Within HSE06@PBE, Cs2InAlCl6 (#225) is found to have a calculated smallest direct gap of 3.950 eV.
Mg2Zn3O5 (#44) ((010)-plane biaxial strain: +1.5%) was studied in rigid-ion Morse (force field), where its energy relative to the unstrained cell equals 3.510 meV/atom and its mean in-plane stress, positive in tension equals 3.196 GPa.
When VCoSi (Pnma) is measured, the volume is 12.23 Å³/atom (293 K, diffraction). Within PBEsol, VCoSi (#216) is found to have a volume of 12.9 Å³ per atom.
Within PBE, NaYBi6 (#123) (uniaxial [001] strain of +2.25%) is found to have a density of states within about 0.2 eV of the Fermi level of 0.485 states/eV per atom.
Within PET-MAD-S 1.6 (machine-learned potential), SnAl2 (#164) is found to have a lowest optical phonon at the zone centre (negative if imaginary) of 51.99 cm⁻¹.
A sheet of Sb2SeTe2 was studied in PBEsol (remark: doubtful), where its ionization energy equals 5.46 eV.
Experiment gives unstrained CuScO2 (3-layer polytype, R-3m) an optical gap of 3.88 eV (powder, UV-vis absorption spectra). Within PBEsol, CuScO2 (copper scandium oxide) (#166) (in the unit cell of CuInO2) is found to have a calculated smallest direct gap of 2.191 eV.
Within rVV10, SnSeTe (#164) (in the unit cell of MoSeTe) is found to have a density of states within about 0.2 eV of the Fermi level of 0.615 states/eV per atom, an elastic constant C11 of 75.47 GPa, an elastic constant C12 of 38.53 GPa, an elastic constant C13 of 82.60 GPa, an elastic constant C33 of 94.61 GPa and an elastic constant C44 of -7.56 GPa.
Cs2AgBiBr6 (Fm-3m) (-0.8% biaxial strain in the (001) plane) was studied in PBEsol, where its volume equals 34.7 Å³ per atom.
Li8SnO6 (octalithium stannate) (#148) was studied in PBE+D3(BJ) (remark: doubtful), where its hole mass (harmonic mean over directions) equals 1.991 m_e.
Within PBE+D3(BJ), TiCl2 (titanium dichloride) (#164) (under 0.5 GPa) is found to have a density of states within about 0.2 eV of the Fermi level of 0.653 states/eV per atom, a spin polarisation near the Fermi level of 12.35 % and a largest spin moment on one atom of 0.103 μB.
Within PBEsol, CuPt-ordered In2PAs (R3m) is found to have a volume of 26.8 Å³ per atom.
Within LDA, Sc3InN4 (#123) (uniaxial [100] strain of -1%) is found to have a calculated band gap of 0.17 eV.
CoGaAl (#216) was studied in r2SCAN, where its volume equals 14.8 Å³ per atom.
Ti2CoAl3 (#99) (under 5 GPa) was studied in PBEsol, where its change in volume equals -3.563 %.
Mg14AgSb (P-6m2) was studied in PBEsol, where its density of states within about 0.4 eV of the Fermi level equals 0.388 states/eV per atom.